Calculated properties

- orthorhombic SnGeHf2O8 (space group Cmm2), at 4 gigapascals: r2SCAN computed band gap 3.03 eV
- L12 PdCu3 (space group Pm-3m), -4.5% isotropic strain within the (001) plane: PBEsol mean atomic volume 11.8 Å³/atom; vs experimental value: unstrained PdCu3 (Pm-3m): volume = 12.56 Å³/atom (diffraction)
- BiPSeTe2, free-standing 2D crystal: r2SCAN (remark: doubtful) ionisation energy 5.23 eV
- hexagonal Pt6GeSi2 (space group P-62m): optB88-vdW (remark: doubtful: it includes the strain energy of another functional's geometry) formation energy per atom -0.41 eV atom⁻¹
- orthorhombic GaAl2N3 (space group Immm), uniaxial strain ∥ [100]: +0.8%: PBEsol hole conductivity effective mass (directional harmonic mean) 0.720 mₑ, strain-induced change in total energy 0.794 meV per atom, longitudinal stress in uniaxial tension (+) or compression (−) 3.765 GPa
- rhombohedral Pb3AsPO8 (space group R3m), at 4 gigapascals: PET-OMat-S (machine-learned potential) mean atomic volume 13.9 Å³/atom
- graphite (carbon) (space group P6_3/mmc), ε_biax = +1% in the (0001) plane, all other strains zero: rev-vdW-DF2 strain-induced change in total energy 6.509 meV per atom, half-trace of the in-plane stress tensor (compression negative) 11.89 GPa
- In2TeSe, free-standing 2D crystal: HSE06 computed minimum direct band gap 1.930 eV
- tetragonal CuH2N (space group I-4), at 2 gigapascals: r2SCAN mean atomic volume 9.7 Å³/atom
- hexagonal HgSnN2 (space group P-6m2): LDA average band velocity magnitude at EF 3.292 10⁵ m/s
- tetragonal In2SbAs (space group P-4m2): PBEsol formation energy per atom -0.11 eV atom⁻¹
- monoclinic AlSc3O6 (space group Cm): PBEsol (remark: without LO-TO splitting) highest optical phonon frequency at Γ 720 1/cm
- L12 MnNi3 (space group Pm-3m), +0.5% isotropic strain within the (111) plane: PBE magnetization M 1.16 Bohr magnetons per atom; vs experimental value: unstrained MnNi3 (Pm-3m): saturation moment per atom = 1.015 μB (ordered, annealed 3 weeks at 470 C, extrapolated to infinite field and 0 K, specific magnetization)
- rhombohedral scandium aluminate (space group R3c), at 2.5 gigapascals: PBEsol volumetric strain -1.306 %
- hexagonal dimanganese phosphide (space group P-62m), spin-paired calculation: revTPSS mean atomic volume 10.7 Å³/atom; vs experimental value: Mn2P (P-62m): volume = 12.26 Å³/atom (diffraction)
- Pb2ZrTiO6 (space group Pmm2), started as Pm: SevenNet-l3i5 (machine-learned potential) mean atomic volume 14.5 Å³/atom